First-principles data

NaNiMnSe3 (P2_1/m, monoclinic) / DFT (r2SCAN) / volume: 21.1 Å³ per atom
BaS3 (Aea2, orthorhombic) / hybrid DFT (HSE06) / calculated least direct gap: 2.11 eV / calculated band gap with spin-orbit coupling: 2.12 eV [measured: BaS3 (P-421m): optical gap 2.6 eV (give or take 0.1, at room temperature, from a Tauc plot of transmittance, on a polycrystalline film)]
Ac5W2O12 (P1, triclinic) / r²SCAN+U / net magnetic moment: 0.00 μB per atom
Tm2Cu2O5 (Pna2_1, orthorhombic) / r²SCAN+U (remark: 4f levels left out) / energy above hull: 17 meV/atom / density: 8.03 g/cm³ / net moment without 4f moments: 0.00 μB per formula unit